Simulation summary

compound	symmetry	system	functional	remark	highest phonon wavenumber at q = 0 (without LO–TO splitting) [cm^-1]	experiment
Sc2IrCu	Fm-3m	-	PET-OMAD-S (machine-learned potential)	without LO-TO splitting	270	-
B1 tantalum carbide	-	-	DFT (LDA)	without LO-TO splitting	572	-
cubic rhenium trioxide	Pm-3m, No. 221	at 3 GPa	SOGGA	without LO-TO splitting	751	-
tetragonal BaHgBiH	P4/nmm, No. 129	-	hybrid DFT (HSE06)	without LO-TO splitting	670	-
Mo3Ni	Cmmm	-	DFT-PBEsol	without LO-TO splitting	272	-
cubic MnCu$_{2}$Al	Fm-3m, No. 225	cell parameters taken from MnNi$_{2}$Al	HISS	without LO-TO splitting	308	-
cubic MgIrSb	F-43m, No. 216	-	DFT (r2SCAN)	without LO-TO splitting	259	-
orthorhombic MnCo	Pmma, No. 51	-	PET-OMat-S (machine-learned potential)	without LO-TO splitting	293	-
B20 ruthenium monosilicide	-	+0.5% uniaxial deformation along [110]	PET-MAD-S 1.6 (machine-learned potential)	without LO-TO splitting	405	-
orthorhombic vanadium monoboride (VB)	Pnma, No. 62	cell parameters taken from MnB	SevenNet-0 (machine-learned potential)	without LO-TO splitting	889	-
monoclinic In$_{4}$SSe	C2/m, No. 12	biaxially strained by +2% in the (001) plane	vdW-DF-cx	without LO-TO splitting	178	-
tetragonal magnesium orthosilicate (Mg$_{2}$SiO$_{4}$)	I-42d, No. 122	at 3 GPa	r2SCAN+D3(BJ)-ATM	without LO-TO splitting	975	Mg2SiO4 (Fd-3m) at ambient pressure: highest zone-centre phonon 834 cm⁻¹ (Raman)